PBE predicts that Sr₂ZrTiO₆ (P4mm) has a static dielectric constant of 60.1. PET-OMat-S (machine-learned potential) gives Cd₂SeTe (R3m) (+1.5% biaxial strain in the (0001) plane) (remark: without LO-TO splitting) a highest zone-center phonon frequency of 161 cm-1. r²SCAN predicts that rutile-type ZrO2 (P42/mnm) has a calculated smallest direct gap of 4.208 eV. In experiments on ZrO2 (monoclinic, P21/c), the smallest direct gap is 5.3 eV (electron energy loss spectroscopy). PBE gives TlCuO (Cmme) a lowest optical phonon at the zone centre (negative if imaginary) of -39.16 cm⁻¹. LDA gives a 2D form of Cd₂AsI (remark: doubtful) an electron affinity of 3.82 eV. PET-OMat-S (machine-learned potential) gives AlB₅P₆ (Cm) (-0.8% uniaxial strain along [100]) a volume of 13.1 Å³/atom. MACE-MPA-0 (machine-learned potential) predicts that Zn8S4Se3Te (P3m1) has a formation energy of -0.71 eV/atom. PBE gives Mo₂Co (Fm3̄m) (at 3 GPa) a density of states within about 0.2 eV of the Fermi level of 1.214 states/eV per atom and a mean Fermi velocity of 3.484 10⁵ m/s. PBEsol gives BaSrZr2O6 (Amm2) (+4.5% biaxial strain in the (001) plane) an energy relative to the unstrained cell of 49.61 meV/atom and a mean in-plane stress, positive in tension of 11.66 GPa. LDA gives CsGe₃P₃ (Pmc2₁) a density of 4.048 g/cm³, a mean distance to the nearest neighbour of 2.495 Å, a lattice constant a of 3.636 Å, a lattice constant b of 9.594 Å, a lattice constant c of 10.44 Å and a mean distance from the Cs site to its 6 nearest neighbours of 3.528 Å. PBE predicts that Cd₂InSbO₂ (I4/mmm) (remark: doubtful: it includes the strain energy of another functional's geometry) has a formation energy of -0.55 eV/atom. r²SCAN gives CrTaO₄ (Pmn2₁) (spins ferromagnetic) (remark: doubtful: it includes the strain energy of another functional's geometry) a formation energy of -2.65 eV/atom. PBE gives Hf (P6/mmm) a bulk modulus of 109 GPa. When Hf (hexagonal, P63/mmc) is measured, the bulk modulus is 110 GPa. HSE06 gives defect chalcopyrite CdGa2Se4 (I-4) (+4.5% biaxial strain in the (001) plane, other dimensions held) a calculated smallest direct gap of 2.071 eV. Measurements on unstrained CdGa2Se4 (thiogallate, I-4) find a smallest direct gap of 2.32 eV (300 K, allowed transition, optical). CHGNet 0.3.0 (machine-learned potential) gives TiMoCN (P3m1) (+0.5% uniaxial strain along [1-100]) a volume of 10.3 Å³/atom. PBEsol predicts that ZnSiO₃ (Imm2) (started as Imm2) has a volume of 8.8 Å³/atom. Experiment gives ZnSiO3 (C2/c) a volume of 11.05 Å³/atom (diffraction). SevenNet-l3i5 (machine-learned potential) gives Cd₅SeTe₄ (I4/mmm) (+1% uniaxial strain along [110]) a volume of 28.0 Å³/atom. LDA gives MnCoPd2 (Pmmm) (on the lattice of MnCoNi2) a net magnetic moment of 0.00 μB/atom. PET-OMAD-S (machine-learned potential) gives SnSi₇C₈ (P3m1) a formation energy of -0.07 eV/atom. LDA gives wurtzite SnC a calculated band gap of 1.00 eV. HSE06@PBE predicts that cubic CaZrO3 (Pm-3m) (at 4.5 GPa) has a calculated smallest direct gap of 5.667 eV. PET-MAD-S 1.6 (machine-learned potential) gives BaSrMg₄Bi₄ (P3̄m1) a volume of 33.5 Å³/atom. PBEsol+D3 predicts that In2GaP3 (Imm2) (+1.6% uniaxial strain along [010]) has a hole mass (harmonic mean over directions) of 0.153 m_e, an energy relative to the unstrained cell of 1.783 meV/atom and a uniaxial stress, positive in tension of 1.559 GPa. HSE06 gives CdZnSeTe (P3m1) (-1% biaxial strain in the (0001) plane) a calculated band gap of 0.42 eV. r2SCAN+D3(BJ) predicts that WMoS₃Se (P3m1) (-1.2% biaxial strain in the (0001) plane) has a volume of 18.2 Å³/atom. PBE+U gives Eu3RhZn10 (Pmmm) a lattice constant a of 4.230 Å, a lattice constant b of 4.440 Å and a lattice constant c of 16.06 Å. LAK predicts that MoP (P6₃/mmc) has a formation energy of -0.57 eV/atom. SevenNet-0 (machine-learned potential) gives LaYSc2O6 (R32) (remark: without LO-TO splitting) a highest zone-center phonon frequency of 659 cm-1. PBE+D3(BJ) gives ZnGeN₂ (P6̄m2) an elastic constant C44 of -1.72 GPa. WC predicts that a 2D form of Mo₂ReS₅Se (-2% uniaxial strain along a shortest lattice vector) (remark: doubtful) has a work function of 4.47 eV. PBE gives BaSrHf₂O₆ (I4̄2m) (-2% biaxial strain in the (110) plane) an energy relative to the unstrained cell of 13.76 meV/atom and a mean in-plane stress, positive in tension of -7.738 GPa. r2SCAN+rVV10 gives AlBNP (P3m1) a density of states within about 0.2 eV of the Fermi level of 0.126 states/eV per atom.